Q: What does DFT-PBE give for a sheet of AlGaCdS4 (on the lattice of AlGaMgS4)?
A: The density of states within about 0.2 eV of the Fermi level is 0.254 states/eV per atom.

Task: estimate the DFT-PBEsol result for F5Fe4O3 in Amm2, orthorhombic (-1.5% uniaxial deformation along [010]).
Answer: largest spin moment on one atom 3.738 μB

Q: What does DFT-r2SCAN give for BaHfO6SrTi in Pmmm, orthorhombic?
A: The energy of formation is -3.59 eV/atom.

Q: What does AM05 give for B8CrMo in C2/m, monoclinic?
A: The calculated band gap is 0.00 eV.

In experiments on O2Sn (P42/mnm), the volume is 11.92 Å³/atom (diffraction).
Task: estimate the vdW-DF result for alpha-PbO2-type O2Sn.
Answer: volume 13.0 Å³/atom

Q: What does MACE-MPA-0 (machine-learned potential) give for ErNi4Sb4Y3 in P-43m, cubic?
A: The energy of formation is -0.90 eV/atom.

Q: What does DFT-PBE give for S6TiZr2 in P-3m1, trigonal?
A: The density is 4.201 g/cm³, the mean distance to the nearest neighbour is 2.528 Å, the lattice constant a is 4.674 Å, the lattice constant c is 8.831 Å and the mean distance from the S site to its first shell of neighbours is 2.898 Å.

Task: estimate the DFT-PBEsol result for Ta2TiVC4 in C2/m (-1.2% uniaxial strain along [010]).
Answer: density of states within about 0.2 eV of the Fermi level 0.406 states/eV per atom, energy relative to the unstrained cell 2.490 meV/atom and uniaxial stress, positive in tension -6.215 GPa

Task: estimate the GW (G0W0 from PBE) result for GeO4Sn in C2, monoclinic.
Answer: calculated band gap 4.54 eV

Task: estimate the rev-vdW-DF2 result for Ge2Sc2Te5 in P-3m1, trigonal (under biaxial strain of +1.5% in the (0001) plane).
Answer: volume 29.1 Å³/atom

Task: estimate the HSE06@PBE result for a sheet of W2Mo2S5Se3 (+1.2% uniaxial strain in its plane, at right angles to a shortest lattice vector).
Answer: calculated smallest direct gap 2.064 eV

Q: What does HSE06@PBE give for GeSi4C5 in Cm?
A: The calculated band gap is 2.32 eV.

Task: estimate the DFT (LDA) result for Al2AsBi in P3m1, trigonal (same cell size and shape as Al2AsSb).
Answer: bulk modulus 68 GPa

Q: What does DFT-PBE give for Zr2CSi in Pmm2?
A: The volume is 16.7 Å³/atom.

Q: What does DFT (LDA) give for MoSSeTe2W in P3m1, trigonal (+0.8% uniaxial deformation along [11-20])?
A: The hole mass (harmonic mean over directions) is 1.072 m_e.

In the lab, unstrained AgInSe2 (I-42d) shows a highest zone-centre phonon of 219 cm⁻¹ (single crystal, polarised far-infrared reflectivity at room temperature).
Q: What does MACE-MPA-0+D3(BJ) (machine-learned potential) give for CuAu-ordered AgInSe2 (under biaxial strain of +1.5% in the (110) plane) (remark: without LO-TO splitting)?
A: The top optical phonon is 199 cm-1.

Task: estimate the PBE+D3 result for LiO2Sb in P3m1, trigonal.
Answer: calculated smallest direct gap 1.858 eV

Task: estimate the PET-OMAD-S+D3(BJ) (machine-learned potential) result for W2Mo2S7Se in Pm (-3% uniaxial strain along [010], other dimensions held).
Answer: energy relative to the unstrained cell 12.41 meV/atom and uniaxial stress, positive in tension -8.157 GPa

Q: What does PET-OMat-S+D3(BJ) (machine-learned potential) give for Mo4S5Se3 in P3m1, trigonal (under biaxial strain of +1.2% in the (0001) plane)?
A: The volume is 18.6 Å³/atom.

Task: estimate the DFT-PBEsol result for In2Ga3As5 in R3m.
Answer: volume 24.9 Å³/atom

Task: estimate the DFT-r2SCAN result for Br3Cs2I3Zr in R3m, rhombohedral (under biaxial strain of +2% in the (0001) plane).
Answer: strain normal to the (0001) plane -1.101 %

Task: estimate the DFT-PBE result for ScAlN2 in P4/mmm (+1% biaxial strain in the (001) plane).
Answer: strain normal to the (001) plane -0.692 %

Q: What does DFT-r2SCAN give for O3SnZn in P2/c, monoclinic (under biaxial strain of -3% in the (001) plane)?
A: The energy relative to the unstrained cell is 16.90 meV/atom and the mean in-plane stress, positive in tension is -8.355 GPa.

Experimentally, O3PbTi (tetragonal perovskite, P4mm) has a bulk modulus of 88 GPa (single crystal, Brillouin light scattering).
Q: What does optB88-vdW give for cubic perovskite O3PbTi?
A: The bulk modulus is 173 GPa.